calcite-type magnesium carbonate, +3% biaxial (0001) strain at constant perpendicular cell length
functional: DFT-PBE
remark: without LO-TO splitting
ω_max(Γ): 1380 cm-1
measured: unstrained MgCO3 (R-3c): highest zone-centre phonon = 1446 cm⁻¹ (single crystal, Raman)

Zn₂GeSiN₄ in Pc, under biaxial strain of +2.25% in the (001) plane
functional: HSE06@PBE
calculated band gap: 3.81 eV

lead(II) selenide, freestanding sheet, with the lattice vectors of SnSe
functional: DFT (r2SCAN)
E_vac − E_VBM: 4.21 eV

CaV₂As₂ in P3̄m1, under biaxial strain of +1.5% in the (0001) plane
functional: PBEsol+SOC
density of states within about 0.2 eV of the Fermi energy: 0.512 states/eV per atom

MnCo in Pm-3m
functional: DFT-PBEsol
magnetic moment: 1.99 μB per atom

SrAu₅ in P6/mmm
functional: MACE-MPA-0 (machine-learned potential)
remark: without LO-TO splitting
ω_max(Γ): 154 cm-1

tin monocarbide in P6₃/mmc
functional: rev-vdW-DF2
mean atomic volume: 20.7 Å3/atom

TiHf2NbSi4 in Pmmm
functional: DFT-PBEsol
density of states within about 0.2 eV of the Fermi energy: 0.522 states/eV per atom